DFT-PBEsol predicts that B1 indium(III) phosphide(001) (13.6 Å film) has a vacuum work function of 4.63 eV. As measured, InP (zincblende, F-43m) has a work function of 4.65 eV (5e+15 carriers per cm³, 300 K, n-type, photoemission).
optB88-vdW predicts that BiFe2AlO6 (R3) has a largest atomic spin magnetic moment of 3.678 μB.
DFT (LDA) gives the (001) surface of PdSn (Pnma) (12.6 Å film) a vacuum work function of 4.49 eV.
DFT-PBEsol gives Yb substituting for Ti in TiO2 (P6222) (1 in 9) a cell length a of 5.775 Å, a lattice constant c of 6.340 Å, a doped-site bond distance d_avg, averaged over the 4 nearest neighbours of 2.057 Å and a ΔV/V (per-atom volumes) of 4.223 %.
DFT-PBE gives sulfur on the nitrogen site (next to 2 Nb and 4 Ti) in N5NbTi4 (C2/m, monoclinic) (1 in 15) a DOS near E_F (about ±0.4 eV) of 0.445 states/eV per atom.
DFT-PBE gives GaO3Y(001) (C2/m, monoclinic) (6.0 Å film) a valence band maximum below the vacuum level of 6.37 eV.
DFT-PBE predicts that ordered Hf0.25Zr0.75O2(001) (Immm, orthorhombic) (3.5 Å film) has a surface formation energy of 1.81 J/m^2.
DFT-PBE predicts that spinel ZnCr2S4 (Fd-3m) has an enthalpy of formation of -0.76 eV/atom.
DFT-PBE gives the (110) surface of SnS2 (I-42d) (12.2 Å film) a valence band maximum below the vacuum level of 6.48 eV. In experiments on SnS2 (P-3m1), the ionisation energy is 6.44 eV (single crystal, 300 K, slight surface contamination, possible band bending, XPS).
DFT-PBE gives ordered Sn0.5Ge0.5(001) (Pmma, orthorhombic) (12.5 Å film, hydrogen-capped) a z_max − z_min of the non-H nuclei in the slab of 10.64 Å and a minimum pair distance r_min (H atoms omitted) of 2.578 Å.
DFT-r2SCAN gives AlIn2N2P (Cm, monoclinic) an enthalpy of formation of -0.40 eV/atom.
DFT-PBE gives ordered Zr0.5Ti0.5N(10-10) (R-3m, rhombohedral) (3.6 Å film) an average nearest-neighbour interatomic distance of 2.047 Å, a film thickness measured between the outermost atomic centers of 4.056 Å and a minimum interatomic distance of 1.945 Å.
HSE06@PBE predicts that a two-dimensional crystal of AlCl3 (aluminium chloride) (C2/m, monoclinic) (2 layers) has an electron affinity of 1.91 eV.
PBE0@PBE predicts that the (010) surface of Al3AsSb2 (Imm2) (12.7 Å film) has a valence band maximum below the vacuum level of 5.58 eV.
EAM (force field) gives CoNi5Pt2 (Immm, orthorhombic) a transverse elastic wave velocity in the polycrystal of 2.247 km s⁻¹ and a Debye temperature (elastic) of 332.9 K.
DFT-PBE predicts that Pb3Y (Pm-3m, cubic) has a cell length a of 4.899 Å, a crystal density of 10.04 g/cc, an average nearest-neighbour interatomic distance of 3.464 Å and a minimum interatomic distance of 3.464 Å. Experiment gives it a = 4.823 Å (diffraction).
DFT-r2SCAN gives the (110) surface of YScN2 (P4/mmm) (9.4 Å film) an electron affinity of 2.78 eV.
HSE06@PBE gives Ge substituting for P in a sheet of P (1 in 32) (remark: doubtful) a calculated maximum bandgap in the neighbourhood of the Fermi energy of 1.093 eV.
WC gives ordered Sn0.5Si0.5O2 (Pmmm, orthorhombic) a calculated band gap E_g of 1.53 eV.
DFT-PBEsol predicts that Ge substituting for Sb in InGaPSb (Pmm2) (12.5% Ge) has a cell length a of 4.097 Å, a b-axis length of 4.239 Å, a lattice constant c of 6.077 Å, a doped-site bond distance d_avg, averaged over the 4 nearest neighbours of 2.515 Å and a ΔV/V (per-atom volumes) of -1.691 %.
DFT-PBE predicts that PdNiGeSi (Pmn21) has a DOS near E_F (about ±0.4 eV) of 0.297 states/eV per atom.
DFT (LDA) predicts that Al2AsBi (R3m) has a cell volume per atom of 26.4 Å³ per atom.
PET-MAD-S 1.6 (machine-learned potential) gives AuBiCuSn (P3m1, trigonal) a cell volume per atom of 22.1 Å³ per atom.
DFT-PBE predicts that a neutral sulfur vacancy (site 2 of 4) in a sheet of HfS8TaZr2 (24-atom cell) (remark: doubtful) has a DOS near E_F (about ±0.4 eV) of 0.404 states/eV per atom.
DFT-PBE predicts that a (111) slab of FeNi3 (about 10 Å thick, with Co for the outermost Ni) has a DOS near E_F (about ±0.2 eV) of 0.981 states/eV per atom and a largest atomic spin magnetic moment of 2.904 μB.
rVV10 predicts that RhTe2 (Pa-3) has a DOS near E_F (about ±0.4 eV) of 0.640 states/eV per atom.
MACE-MPA-0 (machine-learned potential) gives ordered ScTa0.5Nb0.5O4 (Cmmm, orthorhombic) an enthalpy of formation of -3.23 eV/atom.
SevenNet-l3i5 (machine-learned potential) predicts that NbW (Cmme, orthorhombic) has an enthalpy of formation of -0.08 eV/atom.
DFT-PBEsol gives germanium on the nitrogen site (site 2 of 4) in α-silicon nitride (1 in 16) an energy of substitution of 6.78 eV.
DFT-PBEsol predicts that face-centered cubic nickel(111) (18.0 Å film) has a vacuum work function of 5.21 eV. Experiment gives it a work function of 5.2 eV ((111) face).
DFT-PBEsol predicts that scandium on the chromium site in a sheet of CrGeTe3 (1 in 6) has a total spin moment m_s of the cell of 15 μB and a largest atomic spin magnetic moment of 3.373 μB.
DFT-PBE gives Cu substituting for Hg in wurtzite HgS (P63mc) (1 in 18) an energy of substitution of 0.34 eV.